According to PBEsol, ZrSc7Si [Fmm2] has a volume of 21.6 Å³ per atom.
According to PET-OMAD-S (machine-learned potential), the Vac_Ir[0] defect in Ir2MoTa [P4/mmm] (32-atom supercell, referenced to the pure elements) has a defect formation energy of 3.47 eV.
According to PBEsol, the As_O defect (3-fold site) in M-O4TaY [C2/c] (1 in every 16 substituted) has a theoretical gap between filled and empty levels of 0.306 eV.
According to MS1, the (001) surface of CsVS2 [C2/c] (10.3 Å film) has a net moment of 0.38 μB per atom.
According to rSCAN, the Sn_Se[0] defect (next to 1 Ca and 5 Sn) in CaSe4Sn3 [Cmmm] (32-atom supercell, referenced to the pure elements) (remark: doubtful: it includes the strain energy of another functional's geometry) has a defect formation energy of 2.53 eV.
According to PBEsol, Ba2LaNbO6 [I4/m] has a theoretical widest gap near the Fermi level of 3.103 eV and a theoretical gap between filled and empty levels of 3.103 eV.
According to HSE06, SnTe3 [P4/mmm] has a theoretical band gap of 0.00 eV.
According to HSE06, the (100) surface of In5PAs4 [Imm2] (8.5 Å film) has an electron affinity of 3.82 eV.
At the r2SCAN level, AgNi2Pd2Sn [Imm2] shows a theoretical band gap of 0.00 eV.
At the r2SCAN level, Hf2Mg3Pd6Ti [Cmmm] shows a volume of 16.9 Å³ per atom.
According to PBEsol, the Vac_W[0] defect (site 3 of 3) in C6NbTa2W3 [Cm] (24-atom supercell, referenced to the pure elements) has a defect formation energy of 5.47 eV.
According to PBEsol, Cl6Na3Y [R-3] (remark: doubtful) has a lattice constant c of 18.49 Å. Experiment gives it a = 6.973, c = 18.684 Å (diffraction structure refinement).
According to r2SCAN, the Cl_Te defect in CuLaOTe [P4/nmm] (1 in every 8 substituted) has a substitution energy of -0.40 eV.
At the HISS level, a 2D form of ScSe2 shows an electron affinity of 4.05 eV.
According to HSE06, BeCu2SiTe4 [I-42m] (remark: doubtful: it includes the strain energy of another functional's geometry) has an energy of formation of -0.26 eV per atom.
According to PBEsol, the (001) surface of Rh2Ni3 [Immm] (12.8 Å film) has a net moment of 0.56 μB per atom.